DFT results

1. BiCuSe₂ (No. 62): r²SCAN+rVV10 V/N 24.6 Å3/atom
2. KMn₄AsSe₃ (No. 107): r²SCAN+rVV10 V/N 23.3 Å3/atom
3. orthorhombic perovskite iron(II) titanate: r²SCAN+U V/N 10.1 Å3/atom; vs expt.: FeTiO3 (R-3): volume = 10.53 Å³/atom (diffraction)
4. AgZnVO4 (Pc): r2SCAN V/N 15.4 Å3/atom